Simulation summary

* monoclinic WAlO$_{4}$ in #12: DFT (PBEsol) mean atomic volume 9.9 Å³/atom [measured: volume 9.78 Å³/atom (diffraction)]